First-principles data

[LDA] Cu2CdSiS2Te2 (C2, monoclinic): calculated smallest direct gap = 0.626 eV
[HSE06] YAgO2 (P63/mmc): calculated smallest direct gap = 4.354 eV
[r2SCAN0] Ag2Cu2TiTe4 (I-42m, tetragonal), biaxially strained by +0.75% in the (001) plane: calculated smallest direct gap = 2.613 eV, energy relative to the unstrained cell = 0.537 meV/atom, mean in-plane stress, positive in tension = 0.426 GPa
[HSE03] GaAl3As2Sb2 (P3m1, trigonal): calculated smallest direct gap = 0.259 eV
[r2SCAN+rVV10] 2H-molybdenum ditelluride, uniaxial [11-20] strain of +2%: calculated smallest direct gap = 1.015 eV [experimental value: unstrained MoTe2 (P63/mmc): smallest direct gap 1.03 eV (room-temperature photoluminescence)]
[r2SCAN+D3(BJ)] YAlO3 (Pnma), +1.2% uniaxial strain along [100]: calculated smallest direct gap = 6.290 eV
[DD-RSH-CAM] 4H-silicon carbide (P6_3mc, hexagonal), biaxially strained by -3.6% in the (0001) plane: calculated smallest direct gap = 4.499 eV [experimental value: unstrained SiC (3C, F-43m): smallest direct gap 6.0 eV (298 K)]
[PBEsol+D3(BJ)] Mg3PI3 (Pm): calculated smallest direct gap = 2.267 eV
[GW (G0W0@HSE06)] YBS3 (C2/m, monoclinic): calculated smallest direct gap = 3.148 eV
[MS2] InGa4P3As2 (R3m, rhombohedral): calculated smallest direct gap = 1.165 eV
[HSE06] In3Al3P2Sb4 (P3m1, trigonal), lattice parameters set to Ga3Al3P2Sb4 values: calculated smallest direct gap = 0.356 eV
[MS2] Mg3CdO4 (P-43m, cubic), lattice parameters set to Mg3ZnO4 values: calculated smallest direct gap = 2.588 eV